Simulation summary

With DFT-LDA, we obtain for Cd2SSe (No. 115) a lowest zone-centre optic mode frequency (negative when imaginary) of 45.84 cm^-1.
Calculations on In4SeS3 (No. 6) with r2SCAN meta-GGA (remark: doubtful: it relaxed to a cell whose proportions differ from the given one's by over 8%) yield a lowest zone-centre optic mode frequency (negative when imaginary) of 40.68 cm^-1.
Calculations on Mg3PAs (Pmm2) with DFT (PBEsol) yield a lowest zone-centre optic mode frequency (negative when imaginary) of 105.3 cm^-1.
With DFT (PBEsol), we obtain for TaNbIr2 (No. 123) (+1.6% equibiaxial strain in (001), other strain components zero) a lowest zone-centre optic mode frequency (negative when imaginary) of 85.83 cm^-1.
With DFT (PBE), we obtain for cubic perovskite RbZnF3 (Pm-3m) (+2% biaxial strain in the (110) plane) a lowest zone-centre optic mode frequency (negative when imaginary) of 99.02 cm^-1, a mean high-frequency relative permittivity of 2.473 and a static refractive index n(0) averaged over directions of 1.573. In experiments on unstrained RbZnF3 (Pm-3m), the refractive index is 1.508 (powder, at 589 nm, grain immersion).
Calculations on ScLuO3 (No. 156) (under biaxial strain of +0.8% in the (0001) plane) with DFT (PBEsol) yield a lowest zone-centre optic mode frequency (negative when imaginary) of 150.1 cm^-1, a mean high-frequency relative permittivity of 4.776, a static refractive index n(0) averaged over directions of 2.185 and a birefringence (ne − no) of -0.058.
With r2SCAN meta-GGA, we obtain for Si3Ge2Sn (No. 156) (+1% equibiaxial strain in (0001), other strain components zero) a lowest zone-centre optic mode frequency (negative when imaginary) of 59.94 cm^-1.
With MACE-MPA-0 (machine-learned potential), we obtain for CrMnAs2 (No. 26) a lowest zone-centre optic mode frequency (negative when imaginary) of 114.4 cm^-1.